When Si (Fd-3m) is measured, a = 5.428 Å and the density is 2.33 g/cm³ (cubic, 298 K).
Task: estimate the r2SCAN meta-GGA result for Si.
Answer: unit-cell parameter a 5.440 Å, density 2.318 g/cm^3, average nearest-neighbor distance 2.356 Å and minimum pair distance r_min (H atoms omitted) 2.356 Å

Task: estimate the GGA-PBE result for CaMnAsBi [I-4m2] (+3% biaxial strain in the (001) plane, indexed on the ordered cell).
Answer: unit-cell parameter a 4.465 Å and lattice parameter c 20.29 Å

In experiments on CuTiSn (P63mc), a = 4.397, c = 6.017 Å (powder).
Task: estimate the GGA-PBE result for CuTiSn [P63mc].
Answer: unit-cell parameter a 4.420 Å, lattice parameter c 6.073 Å, density 7.439 g/cm^3, average nearest-neighbor distance 2.663 Å and separation of the closest pair of atoms 2.565 Å

Task: estimate the GGA-PBE result for SrI2 [Fm-3m].
Answer: unit-cell parameter a 8.047 Å

Q: What does GGA-PBEsol give for In2Ga3Al2As7 [P1]?
A: The unit-cell parameter a is 4.102 Å, the unit-cell parameter b is 7.089 Å and the lattice parameter c is 12.30 Å.

Task: estimate the GGA-PBE result for InGaPAs [Cm].
Answer: unit-cell parameter a 13.70 Å, unit-cell parameter b 4.126 Å and lattice parameter c 11.73 Å

Task: estimate the GGA-PBE result for Cd substituting for Ag in Ag [Fm-3m] (1 in 27).
Answer: unit-cell parameter a 4.157 Å, ⟨d⟩ from the doped site to its 12 NNs 2.950 Å and ΔV_atom/V_atom 0.503 %

Q: What does GGA-PBEsol give for MgCdTe2 [R3m] (under +0.75% of biaxial strain in the (0001) plane ({111} on the underlying cubic axes))?
A: The unit-cell parameter a is 4.613 Å and the lattice parameter c is 22.20 Å.